{"formula": "delafossite copper indium oxide", "sg": "R-3m", "case": "+2.25% biaxial strain in the (11-20) plane", "measured": "unstrained CuInO2 (R-3m): volume 13.60 Å³/atom (diffraction)", "xc": "PET-OMAD-S (machine-learned potential)", "cell volume per atom [Å^3/atom]": 14}
{"formula": "tetragonal perovskite barium metaplumbate", "xc": "PBEsol+D3(BJ)", "remark": "doubtful: the gap is so narrow that the bands may be crossed or inverted", "calculated bandgap energy [eV]": 0.1}